Computed values

At the r2SCAN+SOC level, Zr2Pd3Ag (space group P4mm) shows a density of states within about 0.4 eV of the Fermi level of 0.399 states/eV per atom.

At the DFT-HSE06 level, tetragonal LaOs$_2$Si$_2$ (space group #139) (with the lattice vectors of TbOs$_2$Si$_2$) shows a density of states within about 0.4 eV of the Fermi level of 0.362 states/eV per atom.

At the DFT-HSE06 level, orthorhombic Ni$_4$SnY (space group #65) shows a density of states within about 0.4 eV of the Fermi level of 0.498 states/eV per atom.

At the HSE06+D3(BJ) level, monoclinic AgBrCl (space group #10) shows a density of states within about 0.4 eV of the Fermi level of 0.519 states/eV per atom.

At the vdW-DF-C09 level, YZn3Sb3 (space group P63/mmc) shows a density of states within about 0.4 eV of the Fermi level of 0.176 states/eV per atom.

According to TM, orthorhombic In$_6$S$_3$Sb$_2$Se (space group #38) has a density of states within about 0.4 eV of the Fermi level of 0.318 states/eV per atom.

According to optB86b-vdW, orthorhombic Ca$_2$MgSr (space group #65) has a density of states within about 0.4 eV of the Fermi level of 1.125 states/eV per atom.

At the LDA (VWN) level, B1 titanium(IV) carbide shows a density of states within about 0.4 eV of the Fermi level of 0.167 states/eV per atom.

According to optB86b-vdW, orthorhombic AlCa$_2$Ga$_3$Zn$_4$ (space group #21) has a density of states within about 0.4 eV of the Fermi level of 0.346 states/eV per atom.

According to AM05, trigonal NbSSe (space group #156) has a density of states within about 0.4 eV of the Fermi level of 0.720 states/eV per atom.

According to DFT-PBEsol, cubic Nb$_6$PdPt (space group #200) has a density of states within about 0.4 eV of the Fermi level of 1.079 states/eV per atom, a shear modulus (Hill average) of 85.40 GPa, a Young's modulus (Hill average) of 226.2 GPa, a highest zone-centre vibration of the computed cell of 267.1 cm⁻¹, an energy of mixing from Nb3Pt and Nb3Pd in the Pm-3n structure of -2.519 meV/atom and a Poisson's ratio (Hill average) of 0.324.

According to DFT-PBEsol, orthorhombic Ag$_2$LaSi$_2$ (space group #69) has a density of states within about 0.4 eV of the Fermi level of 0.270 states/eV per atom.

According to rVV10, rhombohedral Se$_8$Te$_3$W (space group #166) (2 GPa) has a density of states within about 0.4 eV of the Fermi level of 0.411 states/eV per atom.

According to DFT-r2SCAN, BeCu2SnTe4 (space group I-42m) has a density of states within about 0.4 eV of the Fermi level of 0.155 states/eV per atom.

According to optB88-vdW, monoclinic AlC$_3$Ga$_2$Zr$_6$ (space group #12) has a density of states within about 0.4 eV of the Fermi level of 0.408 states/eV per atom.

According to r2SCAN+D3(BJ)+SOC, Zn2Sn2AsBiSb2 (space group C2) has a density of states within about 0.4 eV of the Fermi level of 0.050 states/eV per atom and an energy of mixing from Zn2Sn2AsSb3 and Zn2Sn2AsBi3 in the C2 structure of -1.380 meV/atom.

According to rMS-RPBEl, hexagonal NiPPd (space group #189) has a density of states within about 0.4 eV of the Fermi level of 0.517 states/eV per atom.

At the WC level, orthorhombic BaGa$_2$InSi (space group #42) shows a density of states within about 0.4 eV of the Fermi level of 0.255 states/eV per atom.

According to DFT-r2SCAN, tetragonal AuGe$_2$Ni$_2$Rh (space group #99) has a density of states within about 0.4 eV of the Fermi level of 0.234 states/eV per atom and a highest zone-centre vibration of the computed cell of 301.6 cm⁻¹.

At the DFT-PBEsol level, rhombohedral As$_4$Cd$_3$HgSb$_4$ (space group #160) shows a density of states within about 0.4 eV of the Fermi level of 0.385 states/eV per atom.

At the DFT-PBEsol level, orthorhombic Mg$_2$PtSnSr (space group #42) shows a density of states within about 0.4 eV of the Fermi level of 0.550 states/eV per atom.

According to DFT-PBEsol, trigonal Mo$_3$N$_6$VZr$_2$ (space group #149) has a density of states within about 0.4 eV of the Fermi level of 0.349 states/eV per atom, a shear modulus (Hill average) of 202.6 GPa, a Young's modulus (Hill average) of 502.2 GPa, an elastic constant C11 of 507.6 GPa, an elastic constant C12 of 201.8 GPa and an elastic constant C13 of 187.3 GPa.

According to BEEF-vdW, trigonal C$_8$Ge$_3$Mo$_2$Ti$_3$ (space group #156) has a density of states within about 0.4 eV of the Fermi level of 0.355 states/eV per atom.

At the mBEEF level, tetragonal Ba$_{10}$CaLa (space group #139) shows a density of states within about 0.4 eV of the Fermi level of 1.552 states/eV per atom.

According to DFT-PBEsol, Ni4Mg2In5Sn (space group P-42m) has a density of states within about 0.4 eV of the Fermi level of 0.489 states/eV per atom, a highest zone-centre vibration of the computed cell of 243.5 cm⁻¹ and an energy of mixing from Ni4Mg3In5 and Ni4In5Sn3 in the P-43m structure of -3.957 meV/atom.

According to DFT-HSE06, monoclinic IrSr$_2$Zn (space group #8) has a density of states within about 0.4 eV of the Fermi level of 0.504 states/eV per atom.

According to optB88-vdW, LaCuAl (space group Imm2) has a density of states within about 0.4 eV of the Fermi level of 0.707 states/eV per atom.

According to WC, monoclinic InNSc$_2$ (space group #12) has a density of states within about 0.4 eV of the Fermi level of 0.540 states/eV per atom.

At the DFT-HSE06 level, tetragonal NbRh$_2$Sn (space group #139) shows a density of states within about 0.4 eV of the Fermi level of 0.475 states/eV per atom and a highest zone-centre vibration of the computed cell of 254.5 cm⁻¹.

At the DFT-r2SCAN level, WMnO4 (space group Cmmm) shows a density of states within about 0.4 eV of the Fermi level of 0.275 states/eV per atom, a highest zone-centre vibration of the computed cell of 784.1 cm⁻¹ and a largest spin moment on one atom of 4.015 μB. In the lab, WMnO4 (P2/c) shows an ordered moment of 4.6 μB (for Mn, at a low temperature, by neutron powder diffraction, on a polycrystal).

At the r2SCAN+rVV10 level, Si3P4 (space group Fd-3m) (remark: doubtful) shows a density of states within about 0.4 eV of the Fermi level of 0.315 states/eV per atom.

At the DFT-HSE06 level, tetragonal titanium trialuminide (space group #139) (with the lattice vectors of CrAl$_3$) shows a density of states within about 0.4 eV of the Fermi level of 0.434 states/eV per atom and a highest zone-centre vibration of the computed cell of 377.9 cm⁻¹.